Calculations on Sc2PSe (Pmmn) with HSE12 yield a V/N of 19.4 Å³/atom.
Calculations on cubic NaAg3HfS4 (P-43m) with r2SCAN meta-GGA yield a V/N of 25.2 Å³/atom.
With SevenNet-0 (machine-learned potential), we obtain for PbZrO3 (R-3) (+1.5% uniaxial strain along [0001]) a V/N of 18.4 Å³/atom. Experiment gives unstrained PbZrO3 (Pbam) a volume of 14.25 Å³/atom (300 K, diffraction).
Calculations on hexagonal CeNiSi (P6_3/mmc) with r2SCAN meta-GGA yield a V/N of 18.6 Å³/atom.
With PET-OMat-S (machine-learned potential), we obtain for dreyerite (BiVO4) (biaxially strained by -2.4% in the (001) plane) a V/N of 14.4 Å³/atom. Experiment gives unstrained BiVO4 (I41/amd) a volume of 14.63 Å³/atom (diffraction).
Calculations on trigonal CuGe2SSe2 (P3m1) with PET-MAD-S 1.6 (machine-learned potential) yield a V/N of 19.2 Å³/atom.
With GGA-PBEsol, we obtain for orthorhombic Rb4ZrTiAs4 (I222) a V/N of 34.5 Å³/atom.
Calculations on monoclinic MnTeO3 (P2_1/c) with GGA-PBEsol (remark: not the ground state) yield a V/N of 15.5 Å³/atom.
With r2SCAN+D3(BJ), we obtain for monoclinic YIrAgAl5 (C2/m) (under uniaxial strain of -1% in the [010] direction) a V/N of 17.8 Å³/atom.
With GGA-PBEsol, we obtain for IrNi4Ag (P3m1) a V/N of 12.3 Å³/atom.
With GGA-PBEsol, we obtain for hexagonal Hf4InC2Sb (P-6m2) (at 7.5 GPa) a V/N of 16.3 Å³/atom.
Calculations on Ga3AlSe2S2 (P3m1) (+1.2% uniaxial strain along [1-100]) with r2SCAN+D3(BJ) yield a V/N of 23.1 Å³/atom.
With GGA-PBEsol, we obtain for trigonal Cd5SnS5Se (P3m1) a V/N of 20.8 Å³/atom.
With r2SCAN+D3(BJ), we obtain for monoclinic C4O2Se4 (P2_1/c) a V/N of 19.0 Å³/atom.
With SevenNet-l3i5+D3(BJ) (machine-learned potential), we obtain for monoclinic CaTe2O5 (C2/c) a V/N of 16.3 Å³/atom. In the lab, CaTe2O5 (P21/c) shows a volume of 16.87 Å³/atom (293 K, diffraction).
With SCAN, we obtain for tetragonal Mg3TaAu4 (P4/mmm) a V/N of 16.7 Å³/atom.
Calculations on orthorhombic PbGe11 (C222) with GGA-PBEsol yield a V/N of 24.2 Å³/atom.
With HSE06 hybrid DFT, we obtain for ScAu6Zn (P4/mmm) a V/N of 17.5 Å³/atom.
Calculations on orthorhombic Cs2AuBi (Cmcm) (biaxially strained by -1.5% in the (100) plane) with r2SCAN meta-GGA yield a V/N of 43.7 Å³/atom.
With DFT-LDA, we obtain for monoclinic MoSeTe (Cm) (biaxially strained by -1.5% in the (100) plane) a V/N of 21.8 Å³/atom.
Calculations on cubic Re3Ir (Pm-3m) with GGA-PBEsol yield a V/N of 14.4 Å³/atom.
Calculations on monoclinic Cu4ReTe3Se (Cm) with MACE-MPA-0 (machine-learned potential) yield a V/N of 22.5 Å³/atom.
With EAM (force field), we obtain for orthorhombic Ta3W (Immm) a V/N of 17.4 Å³/atom.
Calculations on LiAg2TaSe4 (Ima2) with r2SCAN meta-GGA yield a V/N of 27.2 Å³/atom.